Simulation summary

With PET-OMat-S (machine-learned potential), we obtain for tetragonal CaMgTa$_2$N$_4$ (I-4m2, #119) a volume of 11.2 Å³ per atom.
With PBE, we obtain for hexagonal TaVC$_2$ (P-6m2, #187) an energy of formation of -0.41 eV per atom.
With PBEsol, we obtain for RuCuAl4 (P21/m) (+3% uniaxial strain along [001]) a lattice constant a of 4.090 Å, a lattice constant b of 5.569 Å, a lattice constant c of 8.526 Å, a density of 4.672 g/cm³, a mean distance to the nearest neighbour of 2.484 Å and a shortest distance from Al to its first shell of neighbours of 2.478 Å.
Calculations on rhombohedral In$_2$Ga$_2$AlP$_5$ (R3m, #160) with RPBE yield a theoretical band gap of 1.14 eV.
With PET-OMat-S (machine-learned potential), we obtain for beta-V2N (P-31m) an energy of formation of -1.01 eV per atom. When V2N (P-31m) is measured, the formation enthalpy is -264.5 kJ/mol (298 K).
Calculations on O3-NaCoO$_2$ (R-3m, #166) (at a pressure of 10 GPa) with MACE-MPA-0 (machine-learned potential) yield a volume of 9.2 Å³ per atom.
Calculations on hexagonal SiPb (P6$_3$mc, #186) with PBEsol (remark: doubtful) yield a density of states within about 0.2 eV of the Fermi level of 0.082 states/eV per atom.
Calculations on orthorhombic PtNiSi$_2$ (Pmc2$_1$, #26) (-1% uniaxial strain parallel to [010]) with PBE yield a density of states at the Fermi level of 0.236 states/eV per atom, an energy relative to the unstrained cell of 0.705 meV/atom and a uniaxial stress, positive in tension of -1.724 GPa.
With PBEsol, we obtain for CaZnO2 (R3m) a lowest optical phonon at the zone centre (negative if imaginary) of 83.68 cm⁻¹, a mean electronic relative permittivity of 4.211 and a long-wavelength refractive index (mean over directions) of 2.052.
Calculations on rhombohedral Li$_2$NbBiO$_6$ (R3, #146) with r2SCAN yield a theoretical band gap of 1.88 eV.
With LAK, we obtain for hexagonal Zr$_6$BSn$_2$ (P-62m, #189) (remark: doubtful: it includes the strain energy of another functional's geometry) an energy of formation of -0.47 eV per atom.
Calculations on rhombohedral RbYF$_4$ (R-3m, #166) (same cell size and shape as KYF$_4$) with PBEsol yield a mean distance to the nearest neighbour of 2.274 Å and a mean distance from the Rb site to its 6 nearest neighbours of 2.655 Å.
Calculations on fluorite CeO$_2$ (+4.5% shear, axes [110] and [001]) with RPBE yield a theoretical band gap of 1.79 eV. Experimentally, unstrained CeO2 (fluorite, Fm-3m) has a band gap of 3.23 eV (diffuse reflectance).
Calculations on monoclinic K$_2$Mn$_9$O$_{19}$ (C2/m, #12) with r2SCAN yield a largest spin moment on one atom of 3.150 μB.
Calculations on rhombohedral ScInN$_2$ (R-3m, #166) (at a pressure of 2 GPa) with r2SCAN (remark: without LO-TO splitting) yield a top optical phonon of 608 cm⁻¹.
With r2SCAN, we obtain for δ-TiH$_2$ (Fm-3m, #225) a density of states within about 0.2 eV of the Fermi level of 0.556 states/eV per atom and a mean Fermi velocity of 1.950 10⁵ m/s.
Calculations on orthorhombic V$_5$Ga$_2$As (Pbam, #55) with PBE yield a lattice constant a of 5.194 Å, a lattice constant b of 9.900 Å and a lattice constant c of 4.359 Å.
With PBE, we obtain for trigonal ZrSiC$_2$ (P3m1, #156) (+2% uniaxial strain parallel to [1-100]) (remark: without LO-TO splitting) a top optical phonon of 824 cm⁻¹.
With PBE, we obtain for rutile-type ZrO$_2$ (P4$_2$/mnm, #136) a volume of 13.1 Å³ per atom. Measurements on ZrO2 (P21/c) find a volume of 11.72 Å³/atom (diffraction).
Calculations on monoclinic In$_2$Ga$_3$As$_5$ (C2, #5) (uniaxial strain ∥ [100]: -3.6%, transverse dimensions constant) with PBEsol (remark: doubtful) yield an energy relative to the unstrained cell of 11.66 meV/atom.
With LDA, we obtain for Zr2N2S (P63/mmc) (+2.25% shear strain between [1-100] and [11-20]) a static permittivity of 21.8.
With WC, we obtain for tetragonal CdHg$_3$Te$_4$ (P-4m2, #115) (remark: without LO-TO splitting) a top optical phonon of 159 cm⁻¹.
Calculations on monoclinic SrFe$_2$SiO$_6$ (C2, #5) with PBE+U yield a lattice constant a of 10.14 Å, a lattice constant b of 9.183 Å, a lattice constant c of 5.606 Å and a β of the conventional cell of 105.8 °.
Calculations on LaRh3Ga2 (P6/mmm) (+1% biaxial strain in the (0001) plane) with PBEsol yield a volume of 17.3 Å³ per atom.